- cubic PbTiO3 (lead titanium oxide) (space group Pm-3m), with the lattice vectors of PbZrO3: r²SCAN ν (Hill average) 0.217, polycrystalline longitudinal sound velocity 4.795 km s⁻¹, transverse acoustic velocity v_T in polycrystalline form 2.884 km s⁻¹, θ_D from the mean sound velocity 390.9 K; vs measured: unstrained PbTiO3 (perovskite, P4mm): Poisson's ratio = 0.2 (ceramic, approximate); unstrained PbTiO3 (P4mm): Debye temperature = 337 K (polycrystal, calorimetric, specific heat)
- orthorhombic Mo-Re compound MoRe3 (space group Pmm2): MACE-MPA-0 (machine-learned potential) modulus of rigidity (Hill average) 45.33 GPa, VRH-averaged elastic modulus E 129.0 GPa, ν (Hill average) 0.423, polycrystalline longitudinal sound velocity 4.378 km s⁻¹, transverse acoustic velocity v_T in polycrystalline form 1.601 km s⁻¹, θ_D from the mean sound velocity 217.7 K